Calculated properties

orthorhombic Mg3CrAu10Hg2 [Pmm2, no. 25] by DFT-PBE => ΔEf -0.24 eV atom⁻¹
trigonal InGaSb2 [P3m1, no. 156] by DFT-PBEsol => ΔEf -0.07 eV atom⁻¹
tetragonal SrPbHfTiO6 [I-4, no. 82], +2% biaxial strain in the (100) plane by MACE-MPA-0 (machine-learned potential) => strain energy 6.346 meV per atom, average in-plane stress (tensile positive) 3.657 GPa
monoclinic RuV3O9 [C2/c, no. 15] by PBE+U => ΔEf -2.13 eV atom⁻¹
Cu2In3 [C2/m] by r2SCAN+D3(BJ) => V/N 18.9 Å³ per atom
trigonal MgZnO2 [P3m1, no. 156], -2% biaxial strain in the (0001) plane by HSE06@PBE => calculated bandgap 3.49 eV; vs measured: Mg0.5Zn0.5O (alloy): band gap 4.5 eV (film)
rhombohedral Y2ScInN4 [R3m, no. 160], -2.4% biaxial strain in the (11-20) plane by DFT-PBEsol => electron effective mass 0.35 m₀
trigonal MoSSe [P3m1, no. 156] by PBE+D3(BJ) => mass density 6.213 g/cm3, average distance from each atom to its closest neighbor 2.454 Å, cell length a 3.211 Å, unit cell dimension c 24.78 Å; vs measured: MoSSe (P3m1): a = 3.25 Å (film, 1 layer, 13 K, STM height profile)
MoReTe4 [C2/m], +1.2% uniaxial strain along [010] by optB88-vdW => calculated bandgap 0.00 eV
rhombohedral TiVC2 [R-3m, no. 166] by LAK => V/N 9.7 Å³ per atom
orthorhombic MgZn3O4 [Amm2, no. 38], -2.4% uniaxial strain along [010] by DFT-PBEsol => strain energy 2.593 meV per atom, σ (uniaxial, tension positive) -2.841 GPa
baddeleyite-type TaNO by DFT-PBE (remark: doubtful) => direction-averaged hole mass mh (harmonic mean) 1.222 m₀
Pb4SSeTe2 [C2/m] by PET-OMat-S (machine-learned potential) => V/N 31.9 Å³ per atom
tetragonal CaPbHf2O6 [P4/mmm, no. 123] by DFT-HSE06 => calculated minimum vertical band gap 4.177 eV
monoclinic CoCu2Al [P2/m, no. 10] by DFT-PBE => ΔEf -0.14 eV atom⁻¹
zinc-blende ZnS, +2% uniaxial strain along [111], other dimensions held by Stillinger-Weber (force field) => strain energy 2.480 meV per atom, σ (uniaxial, tension positive) 1.986 GPa